formula; space group; case; method; remark; result; measured
GeSi3; P-4m2; -; r²SCAN; -; E_f 0.01 eV atom⁻¹; -
CaFeSb2; P4/nmm; -; r²SCAN; -; "calculated density 5.72 g cm⁻³; E_coh per atom 3.46 eV atom⁻¹; electronic density of states at the Fermi level N(EF) 0.098 per eV per atom"; -
Ge2Te5; R-3m; -; r²SCAN+rVV10; -; E_f 0.02 eV atom⁻¹; -
CsNi3FeO8; R-3m; point defect O_i; r²SCAN+U; may include the filling of a band; E_bind (single O interstitial) -0.26 eV; -
SrSiO2(OH)2; P212121; -; r²SCAN; -; E_f -2.44 eV atom⁻¹; -
Ba2BiInS5(010) surface; Pnma; -; r²SCAN+rVV10; -; surface energy σ 0.47 J m-2; -
Ru3Ir2ZnSi4; P4/mmm; -; r²SCAN; -; magnetic moment per atom 0.00 μB per atom; -
CsNbTeO6; P4122; (210) surface; r²SCAN; -; IP 5.80 eV; -
Co5Au2Al6; P4/mmm; -; r²SCAN; the magnetic order is undecided; "max. atomic moment 0.75 Bohr magnetons; magnetic polarization J 0.00 T; absolute spin polarisation at the Fermi level 0.00 %"; -
Y3CuO6; P-1; -; r²SCAN+U+rVV10; -; "G 68 GPa; elastic modulus (E) 179 GPa"; -
Ca5LaGe3; P3m1; -; PBEsol; -; E_f -0.59 eV atom⁻¹; -
NaCu2ScSi2Se6; C2; -; r²SCAN+rVV10; -; magnetic moment per atom 0.00 μB per atom; -
Fe2GeB2; Cmmm; (131) surface; r²SCAN; -; vacuum work function 4.75 eV; -
Ba2Ac2GeS3; Pmma; -; r²SCAN+rVV10; -; "G 32 GPa; elastic modulus (E) 79 GPa"; -
AcHf2N3; P-3m1; -; PBEsol; -; mean atomic volume 13.7 Å3/atom; -
CuAlTe2; I-42d; -; r²SCAN; -; bulk modulus B0 56 GPa; -
CaPd2As2; Pccn; -; r²SCAN; -; "calculated density 7.05 g cm⁻³; energy relative to the most stable decomposition products 14 meV/atom; E_coh per atom 4.01 eV atom⁻¹; electronic density of states at the Fermi level N(EF) 0.36 per eV per atom"; -
Si11C13; P63cm; -; r²SCAN; -; CBM effective mass 0.46 m0; -
tetragonal arsenic pentoxide; -; -; HSE06; -; mean atomic volume 12.2 Å3/atom; As2O5 (P212121): volume 12.07 Å³/atom (diffraction)
TlSe-type thallium indium disulfide; I4/mcm; -; r²SCAN+rVV10; -; bulk modulus B0 35 GPa; -
Ca3GeSe2S2; Cm; -; G0W0@r²SCAN (with r²SCAN's spin-orbit coupling added); -; "minimum vertical band gap from one-shot GW with spin-orbit coupling 1.70 eV; smallest vertical gap minus band gap by single-shot GW including spin-orbit effects 0.00 eV"; -
Ti3Tc3Co; Cmcm; -; r²SCAN; -; "G 102 GPa; elastic modulus (E) 263 GPa"; -
Ti9Ta7N24; R-3; -; r²SCAN; -; magnetic moment per atom 0.00 μB per atom; -
RuPdZnIn; F-43m; -; r²SCAN+rVV10; -; "G 71.1 GPa; elastic modulus (E) 188 GPa"; -